Simulation summary

At the DFT (PBEsol) level, a neutral vacant Sr site in Sr₂Pt₃AgSn₄ (#115) (vs. pure elements, 30 atoms/cell) shows a defect formation energy of 3.61 eV.

At the HISS+SOC level, Hf₂N (001) (#58) (film 9.6 angstroms in thickness) shows a density of states within about 0.2 eV of the Fermi level of 0.411 states/eV per atom.

According to PET-OMat-S (machine-learned potential), Pt₅In₃ (#55) has an energy of formation of -0.42 eV/atom.

At the TM level, Ti₂CrZn (#123) (remark: doubtful: it includes the strain energy of another functional's geometry) shows an energy of formation of -0.12 eV/atom.

At the PET-OMAD-S+D3(BJ) (machine-learned potential) level, a sheet of SiSSe (P21/c) (1 layer) shows a cleavage energy of 0.37 J/m2.

At the SOGGA level, a neutral Ga vacancy in PbGaBO4 (Pnma) (28-atom cell, from the pure elements) (remark: doubtful: it includes the strain energy of another functional's geometry) shows a defect formation energy of 9.50 eV.

According to HSE06 hybrid DFT, Pb replacing Ta in TaMoN (#129) (1-in-8 replacement) has a substitution energy of 6.60 eV.

According to DFT-LDA, a neutral N interstitial in Sc5InN6 (Pmmm) (48-atom cell) has a theoretical gap between filled and empty levels of 0.143 eV.

At the DFT (PBEsol) level, BaMg₅Ga₂ (#71) shows a volume of 24.5 Å³/atom.

At the DFT (PBEsol) level, Ge replacing Al (site 2 of 2) in Ga₂Al₂BAs₅ (#160) (1-in-8 replacement) shows a substitution energy of 1.44 eV.

According to SOGGA, Ti₄C₂PSe (112̄0) (#187) (film 6.4 angstroms in thickness) has a density of states within about 0.2 eV of the Fermi level of 0.549 states/eV per atom.

According to r2SCAN+D3(BJ)-ATM, N replacing S (site 6 of 7) in MgZn₇S₇Se (#156) (1-in-21 replacement) (remark: doubtful) has a net spin moment of the cell of 0.368 μB and a largest spin moment on one atom of 0.081 μB.

According to N12-SX, Mg₃SSe₂ (010) (#9) (film 6.2 angstroms in thickness) has a theoretical smallest direct gap of 3.917 eV.

At the r2SCAN meta-GGA level, a neutral vacant Zr site (next to 3 Ni, 6 Si and 5 Zr) in Zr₄NiSi₄ (#12) (vs. pure elements, 27 atoms/cell) shows a defect formation energy of 4.04 eV.

At the r2SCAN meta-GGA level, UHg₂ (112̄0) (#191) (film 5.1 angstroms in thickness) shows a work function of 3.93 eV.

According to DFT (PBEsol), vanadium replacing Mn in PbMn₂O₆ (#162) (1-in-6 replacement) (remark: not the ground state) has a substitution energy of -2.72 eV.

At the HSE06 hybrid DFT level, Ru₂CuAl₃ (100) (#129) (film 4.2 angstroms in thickness) shows a theoretical band gap of 0.00 eV.

At the SG4 level, In₄PSb₃ (#160) (remark: doubtful: it includes the strain energy of another functional's geometry) shows an energy of formation of -0.01 eV/atom.

According to DFT (PBEsol), a thin film exposing the (101̄1) face of Zn₄Al (t_film ≈ 10 Å, surface ∥ parent {733}_cubic, outermost Zn → Ag) has a work function of 4.34 eV.

At the HISS level, RaSr₂S₃ (112̄0) (#164) (film 8.7 angstroms in thickness) shows a theoretical smallest direct gap of 3.337 eV.

According to r2SCAN meta-GGA, HfTiSi₄ (#22) has a theoretical band gap of 0.00 eV.

At the DFT (PBEsol) level, Sc2Al3SiGe (Cm) shows a volume of 17.0 Å³/atom.

According to r2SCAN+SOC, Nb replacing Ta in Ba₃Ta₂O₇ (#139) (1-in-4 replacement) has a density of states within about 0.4 eV of the Fermi level of 0.254 states/eV per atom.

According to rev-vdW-DF2, YSeO₃F (010) (#11) (film 3.5 angstroms in thickness) has an electron affinity of 2.96 eV.

At the DFT (PBEsol) level, Mg2B (P-3m1) shows a bulk modulus of 66 GPa.

At the DFT-LDA level, CsNpCuS₃ (#63) shows a density of states within about 0.4 eV of the Fermi level of 1.085 states/eV per atom, a spin polarisation near the Fermi level of 99.94 % and a largest spin moment on one atom of 3.153 μB.

At the rVV10 level, NpSeO₅ (#11) shows a lattice constant a of 4.266 Å, a lattice constant b of 9.363 Å, a lattice constant c of 5.335 Å, a density of 6.180 g/cm³, a mean distance to the nearest neighbour of 1.773 Å and a β of the conventional cell of 92.96 °. Experimentally, NpSeO5 (P21/m) has a = 4.25, b = 9.222, c = 5.384 Å (single crystal, 296 K, single-crystal X-ray diffraction, on the paper's own axes).

According to BEEF-vdW, Br substituting for O (site 2 of 3) in WAlO4 (C2/m) (1 in 24) has a net spin moment of the cell of 1.001 μB and a largest spin moment on one atom of 0.285 μB.

According to v2-sregTM, a thin film exposing the (112̄0) face of TiAuAl (around 11 angstroms thick, outermost aluminum swapped out for indium) has a theoretical band gap of 0.00 eV.

According to HSE06 hybrid DFT, a neutral vacant Pd site (site 1 of 3) in PtPd₃Ni₄Si₈ (#6) (32 atoms per supercell) has a density of states within about 0.4 eV of the Fermi level of 0.218 states/eV per atom.

According to v2-sregTM, a neutral vacant Ti site (site 2 of 2) in Ti₃CrN₄ (#47) (32 atoms per supercell) has a density of states within about 0.4 eV of the Fermi level of 0.370 states/eV per atom, a spin polarisation near the Fermi level of -12.49 %, a net spin moment of the cell of 8.587 μB and a largest spin moment on one atom of 2.365 μB.

According to DFT-LDA, Tl₂GeF₆ (112̄0) (#164) (film 11.6 angstroms in thickness) has an ionization energy of 7.86 eV.